ordered Zn0.5Cd0.5GePAs [C2] / DFT-PBEsol / average volume per atom 22 Å^3/atom
K2BaIrO4 [I-4m2], -2% biaxial strain parallel to (001) / DFT-r2SCAN / magnetic moment 0.0 μB/atom
η2-AlCu, +2.25% biaxial strain parallel to (001) / BLYP / average volume per atom 15 Å^3/atom; vs expt.: unstrained AlCu (C2/m): volume 14.03 Å³/atom (diffraction)
Rh6CuNiAl4 [I4/mmm] / DFT-PBEsol / average volume per atom 13 Å^3/atom
CdSn4Te5 [I4/mmm] / PET-MAD-S 1.6 (machine-learned potential) (remark: without LO-TO splitting) / highest Γ-point phonon frequency 120 cm-1
CaYSe2 [R-3m] / vdW-DF2 / reflectivity at 589 nm 8.756 % / 589 nm refractive index 1.625 / k at 589 nm 0.483 / 193 nm refractive index 1.776 / k at 193 nm 2.120
ordered Cd0.75Mg0.125Zn0.125S0.75Se0.25 [Fmm2] / DFT-PBEsol / calculated bandgap energy 1.1 eV
ordered Ta3Ga0.5Al0.5 [P-6m2] / DFT-r2SCAN / density of states within about 0.2 eV of the Fermi energy 1.252 states/eV per atom
tetragonal copper cadmium germanium selenide, -1.5% biaxial strain parallel to (100) / r2SCAN0 / calculated lowest direct bandgap 1.745 eV; vs expt.: Cu2CdGeSe4 (I-42m): optical gap 1.2 eV (taken as a direct gap, at 300 K, from a Tauc plot of absorption, on a single crystal)
AgCu2S2O10 [C2/m], under 7.5 GPa / DFT-r2SCAN (remark: doubtful: a label or description may not fit the structure that was computed) / first-shell Ag bond distance (max.) 2.175 Å
AgCl3 [R-3m] / GFN1-xTB (tight binding) / elastic constant C33 128.4 GPa / elastic constant C44 1.41 GPa / Voigt-Reuss-Hill Poisson ratio ν_VRH 0.442
RbUO3Cl [P21/m], uniaxial strain ε = +1% along [100] / r2SCAN+SOC / ΔE vs. the undeformed cell 0.291 meV/atom / axial stress under uniaxial loading (tensile positive) 0.432 GPa
CuO2F [C2221] / DFT-PBEsol / density of states within about 0.2 eV of the Fermi energy 0.177 states/eV per atom
Hg8S6TeSe [Pm] / Stillinger-Weber (force field) / bulk modulus B0 62 GPa
Ca3In2Ge4 [C2/m] / WC / density of states within about 0.2 eV of the Fermi energy 0.234 states/eV per atom
Pb4HgS5 [R-3m] / DFT-PBEsol / average volume per atom 25 Å^3/atom
elemental iron (Fe) [Fm-3m], FM configuration / DFT-HSE06 / density of states within about 0.4 eV of the Fermi energy 0.483 states/eV per atom / spin polarization near the Fermi level -65.52 % / maximum local spin moment 2.743 μB; vs expt.: Fe (fcc, Fm-3m): ordered moment 0.7 μB (for Fe, metastable fcc phase)
RbFeZn3F9 [P-6c2] / DFT-r2SCAN / maximum local spin moment 3.710 μB
SrBi2TiO6 [R3], under 3 GPa / SG4 / calculated bandgap energy 2.8 eV
lead hafnium oxide (PbHfO3) [P4mm] / optB86b-vdW / conduction-band effective mass 0.31 m_e
MnFe5Co6 [Cmmm] / DFT-HSE06 / calculated bandgap energy 0.0 eV
Hf2S3Te [C2/m], -1% uniaxial strain along [010] / r2SCAN+D3(BJ) / cell length a 25.32 Å / b lattice parameter 3.668 Å / c-axis length 6.403 Å / D_calc 6.624 g cm⁻³ / mean nearest-neighbour (NN) spacing 2.584 Å / shortest Hf–neighbor distance in the first coordination shell 2.513 Å
Se2S [P21] / HSE06+D3 (remark: doubtful: it relaxed to a cell whose proportions differ from the given one's by over 8%) / average volume per atom 30 Å^3/atom
Mn2Fe3Co3 [R-3m] / vdW-DF2 / magnetic moment 0.4 μB/atom
Li2SnI4 [P1], P1 site ordering, fraction of unlike pairs = 38% / DFT-PBEsol / D_calc 4.661 g cm⁻³ / mean nearest-neighbour (NN) spacing 2.918 Å / cell length a 8.227 Å / b lattice parameter 8.354 Å / c-axis length 8.618 Å
Sr2OTe [P4/nmm] / DFT (LDA) / average volume per atom 26 Å^3/atom
AlB3N2As2 [Pmm2] / r2SCAN+D3(BJ) / calculated lowest direct bandgap 0.366 eV
LaMoO4 [I41/amd] / DFT-PBEsol / frequency of the lowest Γ-point optical mode (negative values denote imaginary frequencies) -260.7 cm-1
tricalcium divanadate (Ca3V2O8) [C2/m] / DFT-HSE06 / formation energy from the elements -2.9 eV atom⁻¹; vs expt.: Ca3V2O8 (R3c): formation enthalpy -3782.5 kJ/mol (298 K)
α-NiMoO4 [C2/m], +2.4% biaxial strain in the (001) plane / DFT-r2SCAN (remark: doubtful) / conduction-band effective mass 1.90 m_e
UPdCu4 [F-43m] / DFT-r2SCAN / average volume per atom 14 Å^3/atom
CeCoSi [P4/nmm], uniaxial strain ε = +0.75% along [001] / r2SCAN+rVV10 / magnetic moment 0.4 μB/atom